compound & space group & case & functional & result & lab value \\
\hline
ZnIrCu2 & P4/mmm & - & r²SCAN & lattice constant a 3.657 Å; lattice constant c 3.770 Å; density 12.67 g/cm³; mean distance to the nearest neighbour 2.586 Å & - \\
In2CuAgNi2 & P3m1 & -1% biaxial strain in the (11-20) plane & HSEsol & calculated band gap 0.00 eV & - \\
VRu3 & Pm-3m & - & HSE & density of states within about 0.2 eV of the Fermi level 0.853 states/eV per atom; mean Fermi velocity 5.868 10⁵ m/s; shear modulus (Hill average) 166.8 GPa; Young's modulus (Hill average) 426.9 GPa; elastic constant C11 483.1 GPa; elastic constant C12 241.9 GPa & - \\
orthorhombic lanthanum scandate & - & +0.8% biaxial strain in the (001) plane & evGW0@PBEsol & calculated band gap 7.17 eV & unstrained LaScO3 (Pnma): band gap 6.0 eV (onset of optical conductivity) \\
CdSiPBi & I212121 & - & r²SCAN & energy of formation 0.04 eV/atom & - \\
SrCa2PbTeSe3 & Pm & - & PET-MAD-S 1.6 (machine-learned potential) & bulk modulus 46 GPa & - \\
Al3Ru4Mo & P4/mmm & - & SevenNet-0 (machine-learned potential) & volume 13.9 Å³/atom & - \\
CuNi4Ta & F-43m & - & GGA-PBEsol & phonon-limited resistivity at 300 K 33.4 μΩ cm & - \\